Simulation summary

1. chalcopyrite MgSnP2: r2SCAN+rVV10 bulk modulus B0 64 GPa
2. YAg5Te4 (P-1): r2SCAN+rVV10 Eb (hydrogenic donor) 7.2 meV, donor Bohr radius 50.3 Å, total (electronic + ionic) dielectric constant ε0 for screening of a point charge 20.0
3. Nb3VWReB4 (Pm): r2SCAN meta-GGA magnetization M 0.00 μ_B/atom
4. Rb2PtTeO5 (P2_1/m): HSE06 hybrid DFT theoretical min. direct gap 3.15 eV
5. tantalum triselenide (TaSe3) (P2_1/m), (10-2) surface: r2SCAN+rVV10 work function 5.42 eV
6. Ta4GeC3 (0001) surface (R-3m): r2SCAN meta-GGA work function 5.16 eV
7. Zr3Pb2C2 (R-3m): r2SCAN meta-GGA crystal density 8.86 g/cm^3, cohesive energy (E_coh) 6.10 eV atom⁻¹, electronic DOS g(EF) 0.301 per eV per atom
8. Nb4AlC2 (P6_3/mmc), neutral carbon monovacancy (VC), C-rich growth conditions: r2SCAN meta-GGA E_form 3.09 eV
9. BaSb3 (C2/m): r2SCAN+rVV10 magnetization M 0.00 μ_B/atom
10. nickel orthovanadate (Ni3V2O8) (P4_332), (210) surface: r2SCAN meta-GGA surface formation energy 1.18 J m⁻²
11. hafnium diantimonide (HfSb2) (Cmcm): a learned potential, on a structure that the potential relaxed and DFT didn't volume of the MLFF-optimized structure without DFT optimization 25.49 Å3/atom, energy of formation ΔEf from a machine-learned interatomic potential at the geometry optimized with that potential rather than DFT -0.358 eV atom⁻¹, MLIP energy above competing phases (MLIP-relaxed structure, no DFT relaxation) 201 meV per atom [observed: HfSb2 (Pnnm): volume 24.00 Å³/atom (diffraction)]
12. HfAs2O7 (P21): r2SCAN meta-GGA crystal density 4.52 g/cm^3, energy above the lowest-energy combination of other phases 9 meV per atom, cohesive energy (E_coh) 5.24 eV atom⁻¹
13. scheelite-type yttrium orthovanadate (I4_1/a): r2SCAN meta-GGA ΔEf -3.27 eV atom⁻¹
14. Cu2GaBTe4 (I-42m): HSE06 hybrid DFT theoretical VBM–CBM gap 0.44 eV
15. Rh3Si (I4/mcm): r2SCAN meta-GGA G-modulus 89 GPa, Young's modulus 238 GPa
16. ordered Cd0.8Zn0.2O (I4/m): r2SCAN+rVV10 ΔEf -1.34 eV atom⁻¹